Calculated properties

sodium gold cobalt oxide (Na2AuCoO4) (Pm), at 4 GPa | DD-r2SCANH | calculated band-gap energy 3.80 eV
silver aluminum gallium telluride (Ag2AlGaTe4) (Pc) | PBEsol | heat of formation -0.26 eV atom⁻¹
intermetallic Mn2Pd3Ni (C2/m) | PBEsol | D_calc 9.874 g/cm^3 | mean nearest-neighbor separation 2.619 angstrom | a 8.256 angstrom | unit-cell edge length b 3.883 angstrom | c 5.291 angstrom | lattice angle β of the conventional cell 104.7 °
CdIn4P4S (R3m), +2% (0001) biaxial strain, out-of-plane dimension fixed | HSE06 | mean nearest-neighbor separation 2.563 angstrom | minimum distance from In to its nearest neighbors 2.518 angstrom | longest In–neighbour distance in the first coordination sphere 2.596 angstrom
K2CdGe (Cmcm) | LDA | Hill-averaged shear modulus GH 11.58 GPa | aggregate Young's modulus Y (VRH) 29.51 GPa | νH 0.274 | longitudinal wave speed cL in a polycrystal 3.210 km/s | polycrystalline transverse sound velocity 1.791 km/s | θD from elastic constants 190.5 K
intermetallic Fe3Co2 (P-3m1) | LDA | D(E) averaged from about 0.2 eV below to about 0.2 eV above EF 0.709 states/eV per atom | spin polarization ratio near the Fermi energy -53.17 % | largest single-site spin moment (m_max) 2.677 μB
Nb5Pb (Cmmm), +2.4% shear strain between [001] and [100] | WC | D(E) averaged from about 0.2 eV below to about 0.2 eV above EF 0.871 states/eV per atom
layered LiCrO2 (R-3m) | r2SCAN (remark: not the ground state) | V/N 8.8 Å³ per atom [expt.: volume = 8.76 Å³/atom (diffraction)]
ruthenium iron phosphide (RuFeP4) (P2/m), +2% biaxial strain parallel to (001) | B1WC | calculated direct band gap 1.606 eV
fcc NpH2 | r2SCAN (remark: not the ground state) | largest single-site spin moment (m_max) 3.532 μB
indium gallium oxide (InGaO3) (C2/c) | HSE06 | D_calc 6.256 g/cm^3 | mean nearest-neighbor separation 1.897 angstrom | a 9.872 angstrom | unit-cell edge length b 9.303 angstrom | c 5.468 angstrom | lattice angle β of the conventional cell 100.5 °
Ti2P2O9 (P2_1/c), uniaxial [010] strain of +1.6%, laterally clamped | DD-RSH-CAM | calculated direct band gap 7.337 eV
VPO5 (C2/c) | LDA (remark: doubtful: it includes the strain energy of another functional's geometry) | energy relative to the P4/nmm phase 21.79 meV atom⁻¹
WSnS2Se2 (R3m), at 3 GPa | rev-vdW-DF2 | V/N 20.3 Å³ per atom
RbNaCu4Cl4I2 (Pm) | PBEsol (remark: doubtful) | harmonic mean of the directional hole effective masses 2.178 m_e
CO2 (P2_1/c) | r2SCAN | harmonic mean of the directional hole effective masses 3.528 m_e